Si$_5$Sn in I-4m2, no. 119, uniaxially strained by +2.4% along [110] by TASK => computed direct band gap 0.555 eV
VNi2Si3 in P-4m2 by r2SCAN => unit-cell edge length a 3.785 angstrom, c-axis length 5.533 angstrom, mass density 5.293 g/cm^3, mean nearest-neighbor separation 2.337 angstrom
ILi in P-3m1, no. 164, uniaxially strained by +1% along [1-100] by LDA => wavenumber of the lowest-lying optical phonon at the Brillouin zone centre (negative if imaginary) 46.30 cm^-1
AgF$_2$Rb in R-3m, no. 166 by PBEsol => formation energy from the elements -1.75 eV per atom
Al$_3$MoTi$_2$ in P2/m, no. 10 by HSE06 => mean density of states in a window of roughly ±0.4 eV centred on E$_F$ 0.482 states/eV per atom
AuInTe2 in P1, +1.6% biaxial strain in the (001) plane by PET-OMAD-S (machine-learned potential) => volume 30.2 Å3/atom
Ni$_4$PbSc in Cmmm, no. 65 by optB86b-vdW => formation energy from the elements -0.14 eV per atom
HRbS in Cmcm, no. 63, (001) in-plane biaxial strain of +2%, no out-of-plane cell relaxation by PBEsol (remark: without LO-TO splitting) => maximum zone-center phonon frequency (no LO-TO splitting) 2543 cm^-1
AuRhVW in Pmmm, no. 47 by MACE-MPA-0 (machine-learned potential) => G$_{VRH}$ 92.44 GPa, polycrystalline Young's modulus (Hill) 245.3 GPa, Poisson's ratio (Voigt–Reuss–Hill average) 0.327, longitudinal wave speed c$_L$ in a polycrystal 4.959 km s⁻¹, polycrystalline transverse sound velocity 2.516 km s⁻¹, Debye temperature from elastic constants 338.9 K
AlCaGaPo$_4$ in I222, no. 23 by PBEsol => computed bandgap energy 0.00 eV
InAl2Ga2As5 in Imm2 by PBEsol => longitudinal wave speed c$_L$ in a polycrystal 4.956 km s⁻¹, polycrystalline transverse sound velocity 2.808 km s⁻¹, Debye temperature from elastic constants 323.5 K
CaTiN2 in Pmmn by mBJ => computed bandgap energy 1.51 eV
SnPtS2Se2 in C2/m, -1.6% uniaxial strain along [001] by PET-MAD-S 1.6+D3(BJ) (machine-learned potential) => wavenumber of the lowest-lying optical phonon at the Brillouin zone centre (negative if imaginary) 87.59 cm^-1
HfO$_8$Si$_2$Sn in P2/m, no. 10 by r²SCAN+rVV10 => formation energy from the elements -2.76 eV per atom
AgO$_4$VZn in I-4, no. 82 by LDA => elastic modulus C$_{33}$ 96.83 GPa, elastic modulus C$_{44}$ 17.65 GPa, Poisson's ratio (Voigt–Reuss–Hill average) 0.405, longitudinal wave speed c$_L$ in a polycrystal 4.388 km s⁻¹, polycrystalline transverse sound velocity 1.752 km s⁻¹, Debye temperature from elastic constants 242.9 K
FrLi$_3$S$_2$ in P-3m1, no. 164, (10-10) plane strained biaxially by -1% by PET-MAD-S 1.6 (machine-learned potential) => volume 33.1 Å3/atom
CaRuO4 in I41/a, -1% biaxial strain in the (001) plane by HSE06 => wavenumber of the lowest-lying optical phonon at the Brillouin zone centre (negative if imaginary) 81.09 cm^-1
SZn in P3m1, no. 156, (11-20) plane strained biaxially by +2% by PBEsol+D3 => computed bandgap energy 2.00 eV [measured: unstrained SZn (cubic, F-43m): band gap 3.8 eV (single crystal)]
Cu$_3$Li$_2$Ni$_3$ in Fmmm, no. 69 by PBEsol+DMFT => largest long-lived d-shell local moment in the paramagnetic state 0.251 μB, largest instantaneous d-electron local moment 0.977 μB, quasiparticle mass enhancement 1/Z 1.747
MoP in P-6m2, no. 187, (11-20) plane strained biaxially by +1% by HSE06 => volume 14.3 Å3/atom [measured: unstrained MoP (P-6m2): volume 14.35 Å³/atom (diffraction)]
OSn$_2$Zr$_6$ in Fm-3m, no. 225 by SG4 => volume 19.5 Å3/atom
Al$_3$Ga$_4$InSb$_8$ in R3m, no. 160 by HSE06 => electron effective mass m* 0.06 mₑ
BGePSi in Cc, no. 9 by r2SCAN => orientationally averaged effective hole mass (harmonic average) 0.256 mₑ, max. Γ phonon freq. (computed cell) 757.1 cm^-1, mixing enthalpy with respect to I-42d BSi$_2$P and I-42d BGe$_2$P 0.741 meV/atom
Ba$_3$O$_8$Ta$_2$ in R-3m, no. 166 by r2SCAN => max. Γ phonon freq. (computed cell) 879.1 cm^-1